{"formula": "Ag6BiPSe8", "sg": "F-43m", "xc": "r2SCAN", "energy of formation [eV per atom]": -0.1}
{"formula": "Sc2BiSbS4", "sg": "C2", "xc": "HSE06", "volume [Å³ per atom]": 24}
{"formula": "ZnNiY2", "sg": "P4/mmm", "case": "(110) surface, 4.8 Å thick film", "xc": "PBEsol", "surface energy [J/m²]": 1.2}
{"formula": "CuAgLa2", "sg": "P4/mmm", "case": "(110) surface, 7.9 Å thick film", "xc": "HISS", "work function [eV]": 3.0}
{"formula": "TaCrC2", "sg": "P4/mmm", "xc": "v2-sregTM", "density of states within about 0.2 eV of the Fermi level [states/eV per atom]": 0.389, "mean Fermi velocity [10⁵ m/s]": 4.043, "spin polarisation near the Fermi level [%]": 41.45, "largest spin moment on one atom [μB]": 2.291}
{"formula": "lithium aluminum molybdate", "sg": "P-1", "case": "substitutional vanadium impurity at the molybdenum site (site 1 of 2), 1/8 substitution", "xc": "PBEsol", "substitution energy [eV]": 1.0}
{"formula": "rhombohedral indium(II) selenide", "case": "substitutional rhenium impurity at the indium site (site 2 of 2), 1/14 substitution", "xc": "LDA", "remark": "doubtful: it includes the strain energy of another functional's geometry", "substitution energy [eV]": 4.1}
{"formula": "IrSrBN", "sg": "P4/nmm", "case": "substitutional oxygen impurity at the nitrogen site, 1/8 substitution", "xc": "PBEsol", "density of states within about 0.4 eV of the Fermi level [states/eV per atom]": 0.354}
{"formula": "Ni5Pd3Ge4", "sg": "Pm", "case": "neutral carbon interstitial, 24-atom supercell, referenced to the pure elements", "xc": "r2SCAN", "defect formation energy [eV]": 2.2}
{"formula": "HfGe2Si3N8", "sg": "C2/m", "case": "substitutional tin impurity at the silicon site (6-fold site), 1/6 substitution", "xc": "HSE06", "remark": "doubtful: it includes the strain energy of another functional's geometry", "substitution energy [eV]": 3.3}
{"formula": "Mg2C3", "sg": "Pnnm", "case": "Ta substituting for Mg, 1 in 16", "xc": "HSE06", "remark": "doubtful: a hybrid seldom loses a moment, so this one has probably kept a false state from its start", "calculated widest gap near the Fermi level [eV]": 0.549, "calculated gap between filled and empty levels [eV]": 0.000, "net spin moment of the cell [μB]": 0.000, "largest spin moment on one atom [μB]": 0.000}
{"formula": "Cr3V4", "sg": "Cm", "xc": "SevenNet-l3i5 (machine-learned potential)", "bulk modulus [GPa]": 219}
{"formula": "η-carbide-type Cu3Ti3O", "case": "substitutional fluorine impurity at the oxygen site, 1/4 substitution", "xc": "r2SCAN+rVV10", "remark": "doubtful: the average over energy may be far from the value at the Fermi level itself, and can even change the other way", "density of states within about 0.4 eV of the Fermi level [states/eV per atom]": 0.907}
{"formula": "stannite-type SnCdCu2Te4", "case": "substitutional germanium impurity at the tellurium site, 1/16 substitution", "xc": "r2SCAN", "lattice constant a [Å]": 6.208, "lattice constant c [Å]": 12.37, "mean distance from the doped site to its 4 nearest neighbours [Å]": 2.521, "change in volume per atom [%]": -1.509}
{"formula": "PdTi4", "sg": "I4/mmm", "case": "(101) surface, 9.1 Å thick film", "xc": "HSE06", "work function [eV]": 3.2}
{"formula": "GaIr2TiLa", "sg": "I-4m2", "xc": "r2SCAN", "lattice constant a [Å]": 4.087, "lattice constant c [Å]": 11.57, "density [g/cm³]": 11.01, "mean distance to the nearest neighbour [Å]": 2.693, "shortest distance between two atoms [Å]": 2.571}
{"formula": "Pd2Mg", "sg": "Pnma", "xc": "r2SCAN+SOC", "density of states within about 0.4 eV of the Fermi level [states/eV per atom]": 0.319}
{"formula": "CuBS2", "sg": "I-42d", "case": "substitutional bismuth impurity at the copper site, 1/8 substitution", "lab value": "CuBS2 (I-42d): optical gap = 3.61 eV (at an unstated temperature, by diffuse reflectance, on a powder)", "xc": "HSE06", "remark": "doubtful: the moment doesn't fit the electron count, so bands are partly filled on this k-mesh", "calculated widest gap near the Fermi level [eV]": 0.692, "calculated gap between filled and empty levels [eV]": 0.000, "net spin moment of the cell [μB]": 1.5, "largest spin moment on one atom [μB]": 0.394}
{"formula": "AlCrF6", "sg": "R-3", "case": "(11-20) surface, 12.4 Å thick film", "xc": "LDA", "ionization potential [eV]": 7.8}
{"formula": "TiNb2Hf4C7", "sg": "Imm2", "xc": "HISS", "density of states within about 0.4 eV of the Fermi level [states/eV per atom]": 0.173}
{"formula": "In3RhCa2", "sg": "P63/mmc", "xc": "r2SCAN", "lattice constant a [Å]": 5.938, "lattice constant c [Å]": 9.155}
{"formula": "Ru6CoAg", "sg": "P4/mmm", "case": "Cd substituting for Ag, 1 in 4", "xc": "PET-OMat-S (machine-learned potential)", "substitution energy [eV]": -0.1}
{"formula": "PtZrSe2Te2", "sg": "P3m1", "case": "substitutional iodine impurity at the selenium site (next to 3 Zr), 1/8 substitution", "xc": "TM", "remark": "doubtful: it includes the strain energy of another functional's geometry", "substitution energy [eV]": 0.4}
{"formula": "Bi2CuZr6", "sg": "P31m", "xc": "r2SCAN", "lattice constant a [Å]": 7.824, "lattice constant c [Å]": 3.810}